crystal	symmetry	case	functional	remark	result	observed
ScIrAl5	P4/mmm	(201) surface plane	r2SCAN	-	surface energy 1.68 J/m²	-
parascandolaite (KMgF3)	-	-	r2SCAN	-	net spin moment 0.00 μB/atom	-
KZn4P3	R-3m	-	r2SCAN	-	net spin moment 0.00 μB/atom	-
Sc5Sn3	P6_3/mcm	(10-10) surface plane	r2SCAN	-	surface energy 1.35 J/m²	-
MnP-type NiSi	Pnma	-	r2SCAN	-	lowest energy change on exchanging the positions of two dissimilar atoms 2.69 eV	-
Zr7Ta8WC16	P-1	-	r2SCAN	-	enthalpy of formation -0.81 eV atom⁻¹	-
Ta2N	P-31m	-	r2SCAN+rVV10	-	crystallographic density Dx 15.76 g/cm^3; decomposition energy ΔEd (compound minus competing phases) -113 meV per atom; cohesive energy Ec 8.18 eV atom⁻¹; density of states at the Fermi energy 0.29 per eV per atom	Ta2N (P63/mmc): cohesive energy = 7.98 eV per atom (atomization enthalpy at 298 K, thermochemical cycle); Ta2N (hexagonal): density = 15.8 g/cm³
Bi11Sc12AsO48	C2	-	r2SCANh	-	calculated band gap including spin-orbit coupling 2.49 eV; crystallographic density Dx 6.91 g/cm^3	-
NaCl-type BaO	-	-	r2SCAN+rVV10	-	surface energy γ of the (111) face with its energetically favored termination 0.977 J/m²	-
KCuZrSe3	Cmcm	temperature: 300	r2SCAN	-	phonon thermal conductivity along the c axis at 300 K from r2SCAN Boltzmann transport calculations 2.01 W m⁻¹ K⁻¹	-
Sc6GaSi2	Immm	-	r2SCAN	the magnetic order is undecided	site magnetic moment (max.) 0.16 μB; Js 0.00 T; magnitude of the spin polarization at the Fermi level 0.00 %; lowest energy among non-FM spin configurations, referenced to FM -3 meV per magnetic atom	-
monoclinic ZrO2	P21/c	Ru on Zr's site	the study of a defect (r2SCAN, against HSE06's band edges)	-	ΔHf of the defect at EF = E_VBM + Eg/2 in its most favorable growth limit 1.86 eV	-
Mo3Rh4	Cmcm	(010) surface plane, sites: 2	RPA, on RPBE's structures	-	CO adsorption energy (RPA) -1.03 eV	-
Ag2Al2TeSe3	C2	-	HSEsol	-	calculated minimum direct band gap 2.11 eV; calculated band gap including spin-orbit coupling 2.02 eV; crystallographic density Dx 5.19 g/cm^3; decomposition energy ΔEd (compound minus competing phases) 14 meV per atom	-
Co2SiO4	Imma	neutral O vacancy defect (Vac_O), O-rich conditions	r2SCAN+U	-	energy of formation 4.72 eV	-
PtSn7W8O32	C2	-	r2SCAN	-	cell volume per atom 13.7 Å^3/atom	-
SrNb2O6	Pm-3	-	HSE06	-	calculated minimum direct band gap 2.86 eV; calculated band gap including spin-orbit coupling 2.82 eV	SrNb2O6 (P21/c): band gap = 4.18 eV (powder, UV-vis diffuse reflectance absorption edge)
Sr23CuSn4O32	P2/m	-	r2SCAN, from the elastic constants	-	polycrystalline longitudinal sound velocity 5.64 km/s; vt (polycrystal) 3.19 km/s; Debye characteristic temperature from elastic data 409 K	-
TaMoS4	Pm	-	r2SCAN+D4	-	cell volume per atom 18.9 Å^3/atom	-
PrNb2Ir2	I4/mmm	compare: mixture	RPBE	4f levels left out	RPBE equilibrium volume 21.61 Å^3/atom; RPBE enthalpy of formation ΔHf at 0 K -0.558 eV atom⁻¹	-
CuGaTeSe	I2_12_12_1	P atom occupying a Te lattice site (P_Te)	the study of a defect (r2SCAN+rVV10, against HSE06's band edges)	-	ΔHf of the defect at EF = E_VBM + Eg/2 in its most favorable growth limit 0.22 eV	-
Hg16Cd15PdO16Se16	P1	-	r2SCAN	-	crystallographic density Dx 7.94 g/cm^3; decomposition energy ΔEd (compound minus competing phases) 158 meV per atom; cohesive energy Ec 2.36 eV atom⁻¹	-
YTa3O9	P2_1/m	-	r2SCAN	-	cell volume per atom 12.4 Å^3/atom	-
La3Mn4Sn4	Immm	-	r2SCAN	-	cell volume per atom 24.8 Å^3/atom	-